When NbBr5 (P-1) is calculated with r²SCAN+D4, the mean atomic volume is 32 Å3/atom. As measured, it has a volume of 30.28 Å³/atom (215 K, diffraction). When cubic LaH$_2$ is calculated with optB88-vdW, the mean atomic volume is 15 Å3/atom. Measurements on it find a volume of 15.09 Å³/atom (diffraction). When AgInTe2 (I-42d) is calculated with rev-vdW-DF2, the mean atomic volume is 34 Å3/atom. When AgInTe2 (I-42d) is measured, the volume is 33.02 Å³/atom (diffraction). We ran B3LYP on wurtz-kesterite Li$_2$ZnSnSe$_4$ and found that its mean atomic volume is 26 Å3/atom. Measurements on Li2ZnSnSe4 (Pc) find a volume of 24.45 Å³/atom (296 K, diffraction). We ran AM05 on Ag2Nb(S2)(P2S6) (Pnma) and found that its mean atomic volume is 21 Å3/atom. In experiments on it, the volume is 20.92 Å³/atom (diffraction). We ran r²SCAN+D4 on Ti$_2$CS (P6$_3$/mmc) and found that its mean atomic volume is 12 Å3/atom. In the lab, Ti2CS (P63/mmc) shows a volume of 12.49 Å³/atom (diffraction). When ZrGeTe$_4$ (Cmc2$_1$) is calculated with DFT (r2SCAN), the mean atomic volume is 31 Å3/atom. Measurements on it find a volume of 29.04 Å³/atom (150 K, diffraction). We ran r²SCAN+rVV10 on α-KNO$_3$ and found that its mean atomic volume is 15 Å3/atom. In the lab, it shows a volume of 15.96 Å³/atom (298 K, diffraction). When monoclinic Sm$_2$O$_3$ is calculated with vdW-DF3-opt2, the mean atomic volume is 15 Å3/atom. Measurements on it find a volume of 14.97 Å³/atom (diffraction). We ran RPBE on CdSc$_2$S$_4$ (Fd-3m) and found that its mean atomic volume is 23 Å3/atom. When Na$_2$Ga$_2$GeS$_6$ (Fdd2) is calculated with optB86b-vdW, the mean atomic volume is 23 Å3/atom. Experimentally, Na2Ga2GeS6 (Fdd2) has a volume of 23.31 Å³/atom (293 K, diffraction). We ran DFT (r2SCAN) on La3Si2 (P4/mbm) and found that its mean atomic volume is 28 Å3/atom. We ran B3LYP on Sc$_5$Pb$_3$ (P6$_3$/mcm) and found that its mean atomic volume is 25 Å3/atom. Measurements on it find a volume of 23.90 Å³/atom (diffraction). When Cr$_2$SiO$_4$ (Fddd) is calculated with PBEsol, at 300 K with vibrations, on the crystal relaxed again in that, the mean atomic volume is 11 Å3/atom. Measurements on Cr2SiO4 (Fddd) find a volume of 10.89 Å³/atom (diffraction). We ran RPBE on Ru$_2$TiGe (Fm-3m) and found that its mean atomic volume is 14 Å3/atom. When antiperovskite Fe$_4$N is calculated with BLYP, the mean atomic volume is 11 Å3/atom. Experimentally, Fe4N (P-43m) has a volume of 10.89 Å³/atom (diffraction). We ran RPBE on hexagonal TiB$_2$ and found that its mean atomic volume is 9 Å3/atom. Experiment gives it a volume of 8.55 Å³/atom (diffraction). We ran DFT (PBE) on Tl$_3$AsSe$_3$ (R3m) and found that its mean atomic volume is 31 Å3/atom. As measured, it has a volume of 28.50 Å³/atom (diffraction). When Os (P63/mmc) is calculated with HSEsol, the mean atomic volume is 14 Å3/atom. Measurements on it find a volume of 13.99 Å³/atom (diffraction). We ran DFT (PBEsol) on orthorhombic SiP (Cmc2$_1$) and found that its mean atomic volume is 20 Å3/atom. Experimentally, it has a volume of 20.64 Å³/atom (293 K, diffraction). We ran rVV10 on B2 ZrCo (Pm-3m) and found that its mean atomic volume is 17 Å3/atom. When it is measured, the volume is 16.09 Å³/atom (diffraction). We ran revPBE+D3 on tetragonal KCuF$_3$ (I4/mcm) and found that its mean atomic volume is 14 Å3/atom. When it is measured, the volume is 13.48 Å³/atom (diffraction). When WOCl$_4$ (I4) is calculated with LAK, the mean atomic volume is 24 Å3/atom. Experiment gives it a volume of 23.94 Å³/atom (diffraction). When GdFe$_3$(BO$_3$)$_4$ (R32) is calculated with DFT (PBEsol), the mean atomic volume is 10 Å3/atom. In the lab, it shows a volume of 9.87 Å³/atom (297 K, diffraction). We ran MS2 on CsCuZrS$_3$ (Cmcm) and found that its mean atomic volume is 24 Å3/atom. When K$_3$NaSn$_3$Se$_8$ (P4/nbm) is calculated with MS2, the mean atomic volume is 31 Å3/atom. When cubic GeTe is calculated with DFT (LDA), the mean atomic volume is 25 Å3/atom. As measured, GeTe (Fm-3m) has a volume of 27.27 Å³/atom (diffraction). We ran optB86b-vdW on alpha-ZrCr$_2$ and found that its mean atomic volume is 15 Å3/atom. In experiments on it, the volume is 15.65 Å³/atom (diffraction). We ran r²SCAN+D3 on HfB$_2$O$_5$ (P2$_1$/c) and found that its mean atomic volume is 8 Å3/atom. When Ba$_2$GdInTe$_5$ (Cmc2$_1$) is calculated with DFT (r2SCAN), the mean atomic volume is 37 Å3/atom. In experiments on Ba2GdInTe5 (Cmc21), the volume is 35.32 Å³/atom (153 K, diffraction). When CsLiSO$_4$ (Pnma) is calculated with optB86b-vdW, the mean atomic volume is 16 Å3/atom. When it is measured, the volume is 16.25 Å³/atom (diffraction). When CrB (Cmcm) is calculated with r²SCAN0, the mean atomic volume is 10 Å3/atom. As measured, CrB (Cmcm) has a volume of 8.55 Å³/atom (diffraction).